We ran DFT-r2SCAN on RbGd(SO4)2·H2O (P21/c) and found that its quadrupole coupling size (Gd) is 124 MHz and its highest NQR line (Gd) is 69.5 MHz.

When Nb2PdAl (P4/mmm) is calculated with DFT-r2SCAN, the absorption of a small sphere in water (400 to 700 nm) is 15 μm²/μm³ and the absorption of a small sphere in water (700 to 1350 nm) is 4.0 μm²/μm³.

When MgPd5Au2 (I4/mmm) is calculated with DFT-r2SCAN, the mean interband ε2 from 800 to 2500 nm is 32.

We ran DFT-r2SCAN on MgCoAl4 (Pmma) and found that its states at the Fermi level per eV per atom of its element (Co 3d) is 0.42 and its states at the Fermi level per eV per atom of its element (Al 3p) is 0.18.

When Ir2InSi2 (I4/mmm) is calculated with DFT-r2SCAN, the elastic constant (C11) is 198 GPa, the elastic constant (C12) is 177 GPa, the elastic constant (C13) is 113 GPa, the elastic constant (C33) is 291 GPa, the elastic constant (C44) is 18.4 GPa and the elastic constant (C66) is 57.1 GPa.

We ran DFT-r2SCAN on Fe2Ni (C2/m) and found that its shear modulus is 51.5 GPa, its Young's modulus is 141 GPa, its Poisson ratio is 0.37, its density is 8.21 g/cm³, its hydrostatic bulk modulus is 183 GPa and its universal anisotropy index is 14. When Fe2Ni (alloy, Fm-3m) is measured, the bulk modulus is 101.6 GPa (298 K, adiabatic).

We ran DFT-r2SCAN on Pt2Cu2Ge (R-3m) and found that its shear modulus is 55.5 GPa, its Young's modulus is 152 GPa, its Poisson ratio is 0.37, its density is 14.3 g/cm³, its hydrostatic bulk modulus is 189 GPa and its universal anisotropy index is 1.7.

When Zr4CoPd (P4/mcc) is calculated with DFT-r2SCAN, the bulk modulus is 125 GPa.

When Zn3OF4 (Cc) is calculated with DFT-r2SCAN, the mean Bader charge (Zn) is 1.46 e, the mean Bader charge (O) is -1.25 e and the mean Bader charge (F) is -0.78 e.

When VMo3Ga2C2 (P3m1) is calculated with DFT-r2SCAN, the mean spins with what they induce (V) is 0.49 μB.

We ran DFT-r2SCAN on CoNi6Pt5 (Immm) and found that its site moments (Co) is 2.15 μB.

We ran DFT-r2SCAN on Hf2Cr3Mn (C2/m) and found that its log moment slope with log volume is 1.86 and its hydrostatic bulk modulus is 100 GPa.

When SrMg4Ga2 (Cmmm) is calculated with DFT-r2SCAN, the resistivity times mean free path along worst axis is 15.7 ×10⁻¹⁶ Ω m².

When Ti2Ni2In (P42/mnm) is calculated with DFT-r2SCAN, the volume is 14.7 Å³ per atom.

We ran r2SCAN+rVV10 on K2CaZn2Se4 (C2/m) and found that its energy above hull is 4 meV/atom, its cohesive energy is 3.41 eV/atom and its density is 3.98 g/cm³.

When Sc5Si2Bi2 (Cmce) is calculated with DFT-r2SCAN, the plasma frequency is 1.75 eV, the rms Fermi velocity is 2.19 ×10⁵ m/s, the resistivity times mean free path is 38.0 ×10⁻¹⁶ Ω m², the lowest plasma frequency is 0.95 eV, the highest plasma frequency is 2.09 eV and the resistivity times mean free path along best axis is 28.8 ×10⁻¹⁶ Ω m².

When Sr2CuF6 (Cmce) is calculated with DFT-r2SCAN, the electron density of states mass is 26 m_e, the effective density of conduction states at 300 K is 3.2e+21 per cm³, the distance to the next conduction band of its spin is 0.00 eV, the distance to the conduction bottom of the other spin is 2.88 eV, the hole density of states mass is 21 m_e and the effective density of valence states at 300 K is 2.5e+21 per cm³.

When TlCu(SO4)(OH) (P21/m) is calculated with r2SCAN+rVV10, the elastic constant (C11) is 73.9 GPa, the elastic constant (C12) is 32.2 GPa, the elastic constant (C13) is 34.4 GPa, the elastic constant (C22) is 98.9 GPa, the elastic constant (C23) is 27.7 GPa and the elastic constant (C33) is 61.6 GPa.

When AuSc6Se3S2 (C2/m) is calculated with DFT-r2SCAN, the states at the Fermi level is 0.41 per eV per atom.

When C8H16LiNO (P-1) is calculated with r2SCAN+rVV10, the field gradient Vzz (Li) is -0.148 ×10²¹ V/m², the field gradient's asymmetry (Li) is 0.59, the quadrupole coupling size (Li) is 0.143 MHz, the highest NQR line (Li) is 0.076 MHz, the field gradient Vzz (O) is -18.4 ×10²¹ V/m² and the field gradient's asymmetry (O) is 0.87.

When LaMn4Si2 (Cmmm) is calculated with DFT-r2SCAN, the magnetic moment is 0.00 μB per atom.

When CaAgCrF6 (P-31c) is calculated with r2SCAN+U, the nearest neighbours (Cr–F) is 1.92 Å, the nearest neighbours (Ca–F) is 2.27 Å and the nearest neighbours (Ag–F) is 2.46 Å.

When Sc4Pd3Al (P4/mmm) is calculated with DFT-r2SCAN, the bulk modulus is 106 GPa.

When Cu6MgOF11 (P1) is calculated with r2SCAN+U, the nearest neighbours (Cu–O) is 1.81 Å, the nearest neighbours (Cu–F) is 1.88 Å and the nearest neighbours (Mg–F) is 1.91 Å.